The (103) surface of stannite Cu2HgSiTe4 [I-42m] was studied in r2SCAN+rVV10, where its surface energy per unit area equals 0.53 J/m².
CdZn3S4 [P-43m] was studied in r2SCAN+rVV10, where its theoretical bandgap equals 2.28 eV. In the lab, Cd0.25Zn0.75S (alloy, P63mc) shows a band gap of 3.2 eV (film, optical absorption).